First-principles data

[r²SCAN] Mn(NH2)2 (space group C2/m): magnetic moment per atom = 0.0 Bohr magnetons per atom
[PBE+U] rhombohedral Mn₂GeRuO₆ (space group R3): max. atomic moment = 4.11 Bohr magnetons, volume magnetization μ_0M = 0.83 T, magnitude of the spin polarisation of the Fermi-level density of states = 100 %, energy change from FM to the most stable non-FM ordering = 43 meV per magnetic atom
[GGA-PBE] Cs3GdHg3O6 (space group R-3m): volume per atom = 30 Å³/atom
[GGA-PBE] TlLuSI2 (space group Pnma): crystallographic density D_x = 6.18 g/cm^3, energy relative to the most stable decomposition products = 43 meV atom⁻¹, cohesive energy of the solid = 3.66 eV per atom
[HSE] monoclinic Ba₂BeF₆ (space group C2/c): calculated band gap = 9.4 eV
[r2SCAN+U] monoclinic NiO(OH) (nickel oxyhydroxide) (space group Cm): crystallographic density D_x = 4.64 g/cm^3 [experiment: NiO(OH) (β): density = 4.62 g/cm³ (powder, X-ray diffraction)]
[HSE] tetragonal Cs₃Sr₂Cl₇ (space group I4/mmm): calculated band gap = 6.2 eV
[r2SCAN+rVV10] triclinic RbTl₂SbF₆ (space group P1): crystallographic density D_x = 6.24 g/cm^3, cohesive energy of the solid = 3.76 eV per atom
[GGA-PBE] cubic Laves phase ZrCo₂: magnetic moment per atom = 0.1 Bohr magnetons per atom
[r²SCAN] tetragonal LuBiO₂Cl₂ (space group P4mm): crystallographic density D_x = 7.74 g/cm^3, energy relative to the most stable decomposition products = 40 meV atom⁻¹, cohesive energy of the solid = 4.84 eV per atom
[DD-r2SCANH with spin-orbit coupling] triclinic Lu₂B₄O₈(C₂O₄) (space group P-1): bandgap difference (lowest direct − fundamental, DD-r2SCANH) = 0.06 eV
[GGA-PBE] monoclinic Rb₂Hg₂PdBr₈ (space group C2/m): volume per atom = 37 Å³/atom [experiment: volume = 31.24 Å³/atom (diffraction)]
[r²SCAN] Ba2SrUO6 (space group R-3): magnetic moment per atom = 0.0 Bohr magnetons per atom
[r²SCAN] monoclinic PbZnB₂O₅ (space group C2): E_form = -2.1 eV per atom
[r2SCAN+U] orthorhombic MgVO₃ (space group Cmcm): max. atomic moment = 0.72 Bohr magnetons, volume magnetization μ_0M = 0.00 T, energy change from FM to the most stable non-FM ordering = 0.0 meV per magnetic atom
[GGA-PBEsol] orthorhombic FeRuSi (space group Pnma): E_form = -0.4 eV per atom
[r²SCAN] trigonal CsSb(PO₄)₂ (space group P-3): crystallographic density D_x = 3.91 g/cm^3, energy relative to the most stable decomposition products = -36 meV atom⁻¹, cohesive energy of the solid = 4.92 eV per atom
[r²SCAN] hexagonal VF₃ (vanadium(III) fluoride) (space group P6/mmm): volume magnetization μ_0M = 0.38 T
[r²SCAN] rhombohedral Bi₂CdFeO₆ (space group R3): E_form = -1.3 eV per atom
[r²SCAN] tetragonal K₂IrO₂ (space group I4/mmm): volume per atom = 20 Å³/atom
[a learned potential, which relaxed it where DFT didn't] orthorhombic Ce₂NiRuAl (space group Cmmm): volume of the structure optimised with an ML potential alone = 19.80 Å³/atom, formation energy from geometry optimization with a machine learning interatomic potential alone = -0.398 eV per atom, energy above hull after MLIP-only relaxation = 61 meV atom⁻¹
[r²SCAN] monoclinic BaRh₂Ge₂ (space group P2₁/c): volume per atom = 22 Å³/atom
[r²SCAN] Ti2V2C3P (space group P63/mmc): volume per atom = 11 Å³/atom
[r2SCAN+U] cubic K₂HgNiF₆ (space group Fm-3m): E_form = -2.4 eV per atom